First-principles data

Q: What does GFN1-xTB (tight binding) give for ordered Si0.5Ge0.5 [No. 6] (uniaxially strained by -3% along [001], zero transverse strain)?
A: The strain energy is 9.241 meV/atom and the applied uniaxial stress (σ > 0 for tension) is -4.352 GPa.

Task: estimate the LDA result for PbSi3C4 [No. 156].
Answer: cell volume per atom 11.7 A^3/atom

Task: estimate the SevenNet-0+D3(BJ) (machine-learned potential) result for KBiSn2O6 [No. 38] (uniaxial strain ∥ [010]: +2%).
Answer: cell volume per atom 14.0 A^3/atom

When GaP (F-43m) is measured, the electron mass is 0.25 m_e (n-type, cyclotron mass, B along [100], pulsed-field cyclotron resonance).
Task: estimate the LDA result for zincblende gallium monophosphide [No. 216] (shear strain of +4.5% between the [110] and [001] directions).
Answer: electron band mass 0.18 mₑ

Task: estimate the PBE result for Pb2SO5 [No. 12].
Answer: hole conductivity effective mass (directional harmonic mean) 1.976 mₑ

Q: What does PBEsol give for Pb3Hg3S3TeSe2 [P31m]?
A: The ΔHf is -0.18 eV atom⁻¹.

Task: estimate the PBE result for a freestanding sheet of WTiMoS6 (uniaxial strain of -1% in the sheet plane, transverse to the shortest primitive vector).
Answer: ionization potential (IP) 6.12 eV

Q: What does PET-OMat-S (machine-learned potential) give for Mo2GaC MAX phase [No. 194] (uniaxial strain ∥ [1-100]: -1.6%)?
A: The cell volume per atom is 13.3 A^3/atom.

Experimentally, SrTiO3 (Pm-3m) has a density of 5.1 g/cm³.
Task: estimate the PBEsol result for strontium titanium trioxide [No. 127].
Answer: mass density 5.141 g cm⁻³, nearest-neighbor distance averaged over all atoms 2.108 Å, cell length a 5.514 Å, unit-cell parameter c 3.899 Å and average Ti-site bond length (6 nearest neighbors) 1.950 Å

Q: What does PBE give for CoAgCu [No. 156] (remark: not the ground state; doubtful: it includes the strain energy of another functional's geometry)?
A: The ΔHf is 0.30 eV atom⁻¹.

Task: estimate the PBE result for GaAl5N6 [No. 157] ((11-20) in-plane biaxial strain of +1%).
Answer: strain energy 2.614 meV/atom and average in-plane stress (tensile positive) 3.854 GPa

Experimentally, unstrained HgBa2Ca2Cu3O8 (Hg-1223, P4/mmm) has c = 15.818 Å.
Task: estimate the PBEsol result for Hg-1223 (HgBa2Ca2Cu3O8) (uniaxial strain ∥ [100]: +2.4%).
Answer: unit-cell parameter c 15.82 Å, mass density 6.153 g cm⁻³, nearest-neighbor distance averaged over all atoms 2.094 Å, distance from calcium to the closest atom in its first coordination shell 2.443 Å, maximum first-shell bond length around calcium 2.517 Å and mean transverse normal strain -0.699 %

Measurements on HfSi (Pnma) find a volume of 16.97 Å³/atom (diffraction).
Task: estimate the MACE-MPA-0 (machine-learned potential) result for FeB-type HfSi [Pnma].
Answer: cell volume per atom 17.0 A^3/atom

Q: What does PBE give for ScGaAlN3 [No. 107] (uniaxial strain ∥ [110]: -3%) (remark: doubtful)?
A: The electron band mass is 0.25 mₑ.

Task: estimate the HSE06 result for SnGe4STe4 [No. 160].
Answer: calculated minimum direct energy gap 1.097 eV

As measured, In0.5Al0.5N (alloy, wurtzite, P63mc) has an optical gap of 2.56 eV (film, sputtered on sapphire, degenerate n-type 10^20-10^21 cm-3, Burstein-Moss shifted).
Task: estimate the HSEsol result for ordered In0.5Al0.5N [No. 156].
Answer: calculated bandgap 1.55 eV

Q: What does PBE give for Fe3Co2Ni [P2/m]?
A: The cell volume per atom is 11.5 A^3/atom.

Q: What does PBE give for Mg5In [P-62m] (+0.8% biaxial strain in the (0001) plane)?
A: The average in-plane stress (tensile positive) is 0.488 GPa.

Q: What does LDA give for ordered Cd0.5Zn0.5S [No. 8]?
A: The calculated minimum direct energy gap is 1.248 eV.

Q: What does PBE give for ordered Ga0.5Al0.5N [No. 156] ((11-20) in-plane biaxial strain of -1.5%)?
A: The cell length a is 3.144 Å, the unit-cell parameter c is 5.065 Å, the mass density is 4.719 g cm⁻³, the nearest-neighbor distance averaged over all atoms is 1.905 Å, the distance from nitrogen to the closest atom in its first coordination shell is 1.891 Å and the maximum first-shell bond length around nitrogen is 1.965 Å.

Task: estimate the HSEsol result for EuH2 [Fm-3m].
Answer: largest single-site spin moment (m_max) 6.661 μ_B

Task: estimate the PET-OMat-S (machine-learned potential) result for FeZn5Te6 [No. 156].
Answer: c44 14.88 GPa

In experiments on unstrained LaScO3 (Pnma), the band gap is 6.0 eV (onset of optical conductivity).
Q: What does HSEsol give for orthorhombic LaScO3 [Pnma] (+1% biaxial strain in the (001) plane)?
A: The calculated bandgap is 5.83 eV.

Task: estimate the rSCAN result for ordered Zr0.25Ti0.75Si [No. 11].
Answer: density of states within about 0.4 eV of the Fermi energy 0.358 states/eV per atom

Task: estimate the PBE result for Nd3FeCrSe7 [No. 173].
Answer: ΔHf -1.55 eV atom⁻¹

Task: estimate the PET-OMat-S (machine-learned potential) result for EuGeN2 [No. 156] ((0001) in-plane biaxial strain of -1%).
Answer: cell volume per atom 16.1 A^3/atom

Task: estimate the LDA result for ordered In0.75Ga0.25Sb [No. 215].
Answer: compression modulus 48 GPa

Task: estimate the TPSS result for ordered Si0.5Sn0.5 [No. 164] (remark: doubtful: it includes the strain energy of another functional's geometry).
Answer: ΔHf 0.26 eV atom⁻¹

Q: What does PBE give for CsCu3S2 [P-3m1] (-4.5% uniaxial strain along [1-100], other dimensions held) (remark: without LO-TO splitting)?
A: The highest Γ-point phonon frequency is 424 cm^-1.

Task: estimate the PBEsol result for InB3N2As2 [R3m] (at 12 GPa).
Answer: cell length a 3.174 Å, unit-cell parameter c 31.42 Å, mass density 5.907 g cm⁻³, nearest-neighbor distance averaged over all atoms 1.739 Å, distance from arsenic to the closest atom in its first coordination shell 1.966 Å and maximum first-shell bond length around arsenic 2.007 Å

Task: estimate the PET-OMAD-S (machine-learned potential) result for AsSbSTe2 [Cm].
Answer: ΔHf -0.08 eV atom⁻¹

Q: What does PBEsol give for berthierite (FeSb2S4) [No. 62] ((001) in-plane biaxial strain of -2.4%)?
A: The strain energy is 9.876 meV/atom and the average in-plane stress (tensile positive) is -3.469 GPa.